| crystal | space group | system | functional | remark | average volume per atom [Å³ per atom] | experimental value |
|---|---|---|---|---|---|---|
| LaPtSbO6 | No. 162 | - | DFT (PBEsol) | - | 14.0 | - |
| Ga7AlTe2Se6 | P3m1 | - | HSE06+D3 | - | 26.5 | - |
| Sr2TaNbO7 | Amm2 | - | DFT (PBEsol) | - | 13.9 | - |
| Ta4V6GeSi | No. 164 | (0001) in-plane biaxial strain of +1% | DFT (PBEsol) | - | 14.6 | - |
| Au2PbSb | No. 123 | - | rSCAN | - | 24.5 | - |
| CaZrSeO6 | No. 149 | (11-20) in-plane biaxial strain of +1.6% | PET-OMAD-S+D3(BJ) (machine-learned potential) | - | 12.7 | - |
| Na2ScRuO6 | No. 123 | P4/mmm-ordered, unlike-pair fraction 33% | DFT (PBEsol) | doubtful | 12.2 | - |
| CdSn4Se5 | I4/m | - | DFT (PBEsol) | - | 25.5 | - |
| In2Ga2GeO8 | C2/m | -3% biaxial strain in the (001) plane | r2SCAN meta-GGA | - | 12.1 | - |
| PtSn4 | Ccce | +1% uniaxial strain along [100] | DFT (PBEsol) | - | 23.6 | unstrained PtSn4 (Ccce): volume = 23.39 Å³/atom (diffraction) |
| UCoGe | No. 194 | - | DFT (PBEsol) | - | 15.7 | - |
| SnCl2F | No. 139 | pressurized to 6 GPa | PBEsol+D3(BJ) | doubtful: the cell isn't fully relaxed | 25.9 | - |
| ZrPtSi | Pnma | - | MACE-MPA-0 (machine-learned potential) | - | 16.6 | volume = 16.17 Å³/atom (295 K, diffraction) |
| V2Ti2O7 | No. 227 | - | CHGNet 0.3.0 (machine-learned potential) | - | 10.4 | - |
| Ag8In2SnPbSb4 | No. 65 | - | r2SCAN meta-GGA | - | 23.3 | - |
| ordered InP0.2Sb0.8 | No. 65 | pressurized to 1 GPa | DFT (PBEsol) | - | 25.2 | - |